Computed values

Ca2Mn3ReO16 (space group Cm)
functional: DFT (PBEsol)
remark: doubtful: it includes the strain energy of another functional's geometry
energy of mixing from CaMn2O8 and CaRe2O8 in the P-3m1 structure: 0.626 meV/atom

rhombohedral RbZn$_2$BO$_3$Cl$_2$ (space group R32, no. 155), substitutional Hg on the B site, 1 out of 4
functional: r²SCANh
calculated widest gap near the Fermi level: 2.925 eV
calculated gap between filled and empty levels: 1.608 eV
net spin moment of the cell: 1 μB
largest spin moment on one atom: 0.571 μB
experiment: undoped RbZn2BO3Cl2 (R32): optical gap = 6.25 eV (UV absorption edge)

Ti5MoCu2 (space group I4/mmm)
functional: MS0
density of states within about 0.2 eV of the Fermi level: 1.290 states/eV per atom

trigonal Ta$_4$Nb$_2$C$_3$ (space group P3m1, no. 156)
functional: PBEsol+DMFT
largest lasting moment of a d shell in the paramagnet: 0.044 μB
largest instantaneous moment of a d shell: 1.680 μB

trigonal In$_3$SeF$_7$ (space group P3m1, no. 156)
functional: DFT-LDA
remark: doubtful: it includes the strain energy of another functional's geometry
energy of formation: -2.24 eV per atom

tetragonal RhCo$_6$ (space group I4/mmm, no. 139), substitutional Ni on the Co site (site 2 of 3), 1 out of 30
functional: MS0
density of states within about 0.4 eV of the Fermi level: 0.776 states/eV per atom
spin polarisation near the Fermi level: -38.19 %
net spin moment of the cell: 55.96 μB
largest spin moment on one atom: 1.897 μB

tetragonal Y$_2$Sc$_3$ (110) (space group I4/mmm, no. 139), film 4.8 angstroms in thickness
functional: hybrid DFT (HSE06)
calculated band gap: 0.00 eV

orthorhombic MoVSe$_4$ (space group Pmma, no. 51), substitutional Cl on the Se site (next to 1 Mo and 2 V), doped with 6.25% chlorine
functional: rVV10
lattice constant a: 12.88 Å
lattice constant b: 3.345 Å
lattice constant c: 5.829 Å
mean distance from the doped site to its 3 nearest neighbours: 2.481 Å
change in volume per atom: -0.648 %

tetragonal MgCu$_2$GeTe$_4$ (space group I$\bar{4}$2m, no. 121), substitutional Ag on the Cu site, 1 out of 10
functional: DFT (r2SCAN)
substitution energy: 0.09 eV

monoclinic Y$_8$Au$_4$MgInGa$_2$ (space group P2/m, no. 10)
functional: PET-MAD-S 1.6 (machine-learned potential)
bulk modulus: 70 GPa

LaNiO3 (space group C2/c)
functional: SevenNet-0 (machine-learned potential)
remark: doubtful
volume: 11.7 Å³ per atom
experiment: LaNiO3 (R-3c): volume = 11.25 Å³/atom (diffraction)

rhombohedral LaTlSeTe (11$\bar{2}$0) (space group R3m, no. 160), film 11.2 angstroms in thickness
functional: DFT (r2SCAN)
surface energy: 0.55 J/m²

Rh2In2Sn, (10-10) film, about 8 Å thick (on the ordered crystal's own axes), with Al for the outermost In
functional: HSEsol+SOC
remark: doubtful
density of states within about 0.2 eV of the Fermi level: 0.363 states/eV per atom

Ruddlesden-Popper strontium orthotitanate (space group I4/mmm, no. 139)
functional: MS0
calculated widest gap near the Fermi level: 2.563 eV
calculated gap between filled and empty levels: 2.563 eV
experiment: band gap = 3.33 eV (Ruddlesden-Popper n=1 layered perovskite, tetragonal, powder, UV-Vis diffuse reflectance)

hexagonal Ca$_2$VIr$_3$ (space group P6$_3$/mmc, no. 194)
functional: DFT (PBEsol)
density of states within about 0.4 eV of the Fermi level: 0.708 states/eV per atom
shear modulus (Hill average): 63.98 GPa
Young's modulus (Hill average): 169.7 GPa
elastic constant C11: 292.9 GPa
elastic constant C12: 107.5 GPa
elastic constant C13: 104.6 GPa

monoclinic Y$_3$MgZnGa (space group Cm, no. 8)
functional: BLYP
remark: doubtful: it includes the strain energy of another functional's geometry
energy of mixing from Y3Zn2Ga and Y3Mg2Ga in the P-3m1 structure: -9.896 meV/atom